With MACE-MPA-0 (machine-learned potential), we obtain for the sodium silver manganese fluoride Na2AgMnF6 [Fm-3m] a mean atomic volume of 16 Å³ per atom.
As measured, unstrained InMnNi2 (Fm-3m) has a volume of 14.01 Å³/atom (diffraction). With PET-OMat-S (machine-learned potential), we obtain for L21 InMnNi2 (-0.8% biaxial strain in the (001) plane) a mean atomic volume of 14 Å³ per atom.
Experimentally, YF3 (Pnma) has a volume of 11.96 Å³/atom (diffraction). With PET-OMat-S (machine-learned potential), we obtain for yttrium fluoride [Pm-3m] (started as Pm-3m) a mean atomic volume of 21 Å³ per atom.
Calculations on AuSi2N3 [Cmc21] (+2.4% biaxial strain in the (100) plane) with PBEsol yield a mean atomic volume of 12 Å³ per atom.
Calculations on Li2PbHfSe4 [Pmm2] (at 2 GPa) with PET-OMat-S (machine-learned potential) yield a mean atomic volume of 23 Å³ per atom.
With r2SCAN, we obtain for the hafnium titanium tantalum silicide HfTiTa2Si4 [Pmm2] a mean atomic volume of 16 Å³ per atom.
Calculations on CGeSi2 [P-4m2] (+2% biaxial strain in the (001) plane) with PBE+D3(BJ) yield a mean atomic volume of 15 Å³ per atom.
Calculations on MgPb2S2Se [Immm] (-2.4% biaxial strain in the (001) plane) with LDA yield a mean atomic volume of 22 Å³ per atom.